Task: estimate the HSEsol+SOC result for PbSnZnTe3 in I4mm, #107.
Answer: calculated band gap 0.00 eV

Task: estimate the vdW-DF3-opt1 result for GeO2 in Pbca.
Answer: calculated band gap 1.80 eV
Experiment gives GeO2 (rutile, P42/mnm) a band gap of 4.68 eV (10 K, optical absorption).

Q: What does evGW@r2SCAN give for CaCoS2O8 in C2/m, #12 (uniaxially strained by +0.5% along [100])?
A: The calculated band gap is 7.99 eV.

Task: estimate the HSE06 result for MoAu3 in R-3m, #166.
Answer: calculated band gap 0.00 eV

Task: estimate the HSE06 result for InGa3PNBi2 in Pmm2, #25.
Answer: calculated band gap 0.00 eV

Q: What does HSE06 give for InAl2GaP3Sb in Ima2, #46?
A: The calculated band gap is 1.29 eV.

Task: estimate the B3PW91 result for Cs3RbS2 in P-4m2.
Answer: calculated band gap 3.24 eV

Task: estimate the LDA result for Hf2CN in I41/amd, #141.
Answer: calculated band gap 0.00 eV

Task: estimate the HSE06 result for ZnSnP14 in Pnma, #62 (uniaxially strained by -1.5% along [010]).
Answer: calculated band gap 1.84 eV
Measurements on unstrained ZnSnP14 (Pnma) find a band gap of 1.6 eV.

Q: What does HSE06 give for VWRh10 in Imm2?
A: The calculated band gap is 0.00 eV.

Task: estimate the HSE06+D3(BJ) result for Sn2HfSe5S in Cm, #8 (lattice fixed to that of Sn2PtSe5S).
Answer: calculated band gap 0.84 eV

Task: estimate the vdW-DF-C09 result for BaLa2O4 in Cmcm (-0.75% uniaxial strain along [100]).
Answer: calculated band gap 2.51 eV

Task: estimate the HSE06+D3 result for YLuCl2Br4 in C2, #5 ((001) in-plane biaxial strain of -0.75%).
Answer: calculated band gap 5.34 eV

Task: estimate the HSE06 result for Zr3TaAu8 in Immm.
Answer: calculated band gap 0.00 eV

Q: What does PBEsol+DMFT give for VTl2F4 in I4/mmm, #139 ((110) in-plane biaxial strain of -3%)?
A: The calculated band gap is 2.73 eV.

Q: What does PBEsol give for LiEuBi in P63/mmc, #194 (lattice fixed to that of LiBaBi)?
A: The calculated band gap is 0.00 eV.